Simulation summary

PW91 predicts that Co [Fm-3m] (+2.4% biaxial strain in the (001) plane) has a density of states within about 0.2 eV of the Fermi level of 1.221 states/eV per atom, a mean Fermi velocity of 3.599 10⁵ m/s, a spin polarisation near the Fermi level of -74.62 % and a largest spin moment on one atom of 1.740 μB. As measured, Co (cubic close-packed (fcc), nanocrystalline, Fm-3m) has an ordered moment of 1.8 μB (film, 21.6 nm, for Co, 300 K, SQUID magnetometry).
PBEsol predicts that titanium nitride [P6_3/mmc, hexagonal] has a density of states within about 0.2 eV of the Fermi level of 0.353 states/eV per atom.
PBE predicts that alpha-chromium has a density of states within about 0.2 eV of the Fermi level of 0.700 states/eV per atom, a mean Fermi velocity of 5.234 10⁵ m/s, a shear modulus (Hill average) of 127.8 GPa, a Young's modulus (Hill average) of 329.2 GPa, an elastic constant C11 of 496.6 GPa and an elastic constant C12 of 141.0 GPa. As measured, it has a shear modulus of 115.4 GPa, a Young's modulus of 289 GPa (293 K), a C11 of 350 GPa (single crystal, 300 K) and a C12 of 67.8 GPa (single crystal, 300 K).
AM05 gives B1 niobium carbide a density of states within about 0.2 eV of the Fermi level of 0.360 states/eV per atom and a mean Fermi velocity of 8.214 10⁵ m/s.
rev-vdW-DF2 gives CrRuCl3Br3 [R3, rhombohedral] a density of states within about 0.2 eV of the Fermi level of 0.760 states/eV per atom, a spin polarisation near the Fermi level of 94.32 % and a largest spin moment on one atom of 2.826 μB.
LDA gives As2P5I3 [Cm] (at 8 GPa) a density of states within about 0.2 eV of the Fermi level of 0.336 states/eV per atom.
SCAN predicts that Hf2V2Si3Ge [Pm, monoclinic] (+0.8% equibiaxial strain in (001)) has a density of states within about 0.2 eV of the Fermi level of 0.510 states/eV per atom.
WC gives PtCuAl4 [Cmmm, orthorhombic] (at p = 12 GPa) a density of states within about 0.2 eV of the Fermi level of 0.321 states/eV per atom.
r²SCAN gives IrMoO5 [Amm2, orthorhombic] (+1.2% equibiaxial strain in (001)) a density of states within about 0.2 eV of the Fermi level of 0.259 states/eV per atom, an energy relative to the unstrained cell of 6.185 meV/atom and a mean in-plane stress, positive in tension of 6.537 GPa.
r2SCAN+rVV10 gives NbRuSi [F-43m] (on the lattice of VRuSi) a density of states within about 0.2 eV of the Fermi level of 1.008 states/eV per atom and a mean Fermi velocity of 3.749 10⁵ m/s.
PBE predicts that CuNiSeTe [R3m, rhombohedral] has a density of states within about 0.2 eV of the Fermi level of 0.601 states/eV per atom and a mean Fermi velocity of 5.503 10⁵ m/s.
PBE predicts that ordered CuSe0.5Te0.5 [P-6m2, hexagonal] (uniaxial [0001] strain of +0.8%) has a density of states within about 0.2 eV of the Fermi level of 0.589 states/eV per atom and a mean Fermi velocity of 6.324 10⁵ m/s.
WC gives Sr2LaIn [Fm-3m, cubic] a density of states within about 0.2 eV of the Fermi level of 1.539 states/eV per atom and a mean Fermi velocity of 2.259 10⁵ m/s.
PBE+D3(BJ) gives VHfS4 [P2/m] a density of states within about 0.2 eV of the Fermi level of 0.457 states/eV per atom, a spin polarisation near the Fermi level of 85.18 % and a largest spin moment on one atom of 0.944 μB.
rSCAN predicts that ScTiN2 [P4/mmm, tetragonal] (at p = 10 GPa) has a density of states within about 0.2 eV of the Fermi level of 0.266 states/eV per atom and a mean Fermi velocity of 7.028 10⁵ m/s.
WC predicts that BiTaSe4 [P-6m2, hexagonal] (+1.5% biaxial strain parallel to (0001), zero out-of-plane strain) has a density of states within about 0.2 eV of the Fermi level of 0.776 states/eV per atom.
optB86b-vdW gives InGa2AlSe6 [R3, rhombohedral] (remark: doubtful) a density of states within about 0.2 eV of the Fermi level of 0.013 states/eV per atom.
PBE predicts that RbScCuN2 [P-4m2] (+1.8% shear strain between [100] and [001]) has a density of states within about 0.2 eV of the Fermi level of 0.523 states/eV per atom, a spin polarisation near the Fermi level of 22.74 %, a largest spin moment on one atom of 0.222 μB, an energy relative to the unstrained cell of 0.035 meV/atom and a shear stress of 0.033 GPa.
PBEsol predicts that a 2D form of WVS4 (+3% equibiaxial in-plane strain) has a density of states within about 0.2 eV of the Fermi level of 0.461 states/eV per atom, an energy relative to the unstrained cell of 22.35 meV/atom and a mean in-plane stress, positive in tension of 4.249 N/m.
LDA gives zirconium ditelluride [P-3m1, trigonal] (+1% equibiaxial strain in (0001)) a density of states within about 0.2 eV of the Fermi level of 0.304 states/eV per atom, a mean Fermi velocity of 5.001 10⁵ m/s, an energy relative to the unstrained cell of 1.537 meV/atom and a mean in-plane stress, positive in tension of 0.904 GPa.
PBEsol predicts that Sc2ZnSi [P4/mmm] (at 6 GPa) has a density of states within about 0.2 eV of the Fermi level of 0.620 states/eV per atom and a mean Fermi velocity of 2.944 10⁵ m/s.
PBEsol predicts that L11 PtPd [R-3m] has a density of states within about 0.2 eV of the Fermi level of 1.946 states/eV per atom and a mean Fermi velocity of 3.330 10⁵ m/s.
AM05 gives HfW2MoN4 [P3m1, trigonal] (under +3% shear between [1-100] and [11-20]) a density of states within about 0.2 eV of the Fermi level of 0.359 states/eV per atom.
LDA gives Be3MnCoZn3 [P-4m2, tetragonal] (under +3% shear between [110] and [001]) a density of states within about 0.2 eV of the Fermi level of 0.496 states/eV per atom, a spin polarisation near the Fermi level of 12.41 %, a largest spin moment on one atom of 1.602 μB, an energy relative to the unstrained cell of 3.059 meV/atom and a shear stress of 3.231 GPa.